DFT results

Q: What does r2SCAN meta-GGA give for LiCuO in #139?
A: The bulk modulus is 80 GPa.

Task: estimate the r2SCAN+rVV10 result for As4SeS4 in C2/c.
Answer: bulk modulus 15 GPa

Q: What does r2SCAN meta-GGA give for SrPtO3 in Cmcm?
A: The bulk modulus is 163 GPa.

Q: What does r2SCAN meta-GGA give for NeIr4P12 in #204?
A: The bulk modulus is 183 GPa.

Task: estimate the r2SCAN meta-GGA result for PbPa2ZrO8 in #82.
Answer: bulk modulus 139 GPa

Task: estimate the r2SCAN meta-GGA result for ThCoIn5 in #123.
Answer: bulk modulus 75 GPa

Q: What does r2SCAN meta-GGA give for Zn3GaRhO6 in #160?
A: The bulk modulus is 184 GPa.

Q: What does r2SCAN meta-GGA give for NaLi2TaSe4 in #121?
A: The bulk modulus is 24 GPa.

Q: What does DFT (PBEsol) give for PrPd5Cu2 in #139?
A: The bulk modulus is 152 GPa.

Task: estimate the r2SCAN meta-GGA result for NaTbMo2O8 in #82.
Answer: bulk modulus 86 GPa

Q: What does r2SCAN+rVV10 give for Na2InGaS4 in #82?
A: The bulk modulus is 34 GPa.

Task: estimate the r2SCAN meta-GGA result for Cr4AlB4 in #71.
Answer: bulk modulus 244 GPa

Q: What does r2SCAN+rVV10 give for Sr4H4I3Br in #25?
A: The bulk modulus is 26 GPa.

Task: estimate the r2SCAN meta-GGA result for Rb3TmU3O12 in #166.
Answer: bulk modulus 131 GPa

Q: What does r2SCAN meta-GGA give for La4O5S in #164?
A: The bulk modulus is 114 GPa.

Q: What does r2SCAN meta-GGA give for LuZn12 in #139?
A: The bulk modulus is 97 GPa.

Task: estimate the r2SCAN meta-GGA result for Mo4Ni3Al5B4 in #47.
Answer: bulk modulus 216 GPa

Q: What does r2SCAN meta-GGA give for Li4PdHg2Cd in R3m?
A: The bulk modulus is 51 GPa.

Q: What does r2SCAN meta-GGA give for LiLaF4 in #88?
A: The bulk modulus is 74 GPa.

Q: What does r2SCAN meta-GGA give for LuTiN2 in #166?
A: The bulk modulus is 235 GPa.

Task: estimate the r2SCAN+U result for MnF4 in #122.
Answer: bulk modulus 2 GPa

Task: estimate the r2SCAN meta-GGA result for CdZrO3 in #161.
Answer: bulk modulus 177 GPa

Task: estimate the r2SCAN+rVV10 result for CaHgOCl2 in C2/m.
Answer: bulk modulus 32 GPa

Q: What does r2SCAN meta-GGA give for Mn8Al3B6 in #65 (spin polarization neglected)?
A: The bulk modulus is 252 GPa.

Q: What does r2SCAN meta-GGA give for RbK2TbCl6 in #146?
A: The bulk modulus is 16 GPa.

Task: estimate the DFT (PBEsol) result for NaAlSi3 in #107.
Answer: bulk modulus 66 GPa

Q: What does r2SCAN+rVV10 give for AcZrO2N in Pnma?
A: The bulk modulus is 182 GPa.

Q: What does r2SCAN meta-GGA give for B2 NiGa in #221?
A: The bulk modulus is 178 GPa.

Task: estimate the r2SCAN meta-GGA result for Mn3GeC in #221.
Answer: bulk modulus 100 GPa

In experiments on BaTiO3 (R3m), the bulk modulus is 124 GPa (rhombohedral perovskite, 175 K, high-pressure neutron powder diffraction).
Task: estimate the r2SCAN+rVV10 result for rhombohedral BaTiO3.
Answer: bulk modulus 124 GPa

Task: estimate the r2SCAN meta-GGA result for Na3AgHf2O6 in #12.
Answer: bulk modulus 99 GPa

Task: estimate the r2SCAN+rVV10 result for Li2ZnI4 in #82.
Answer: bulk modulus 16 GPa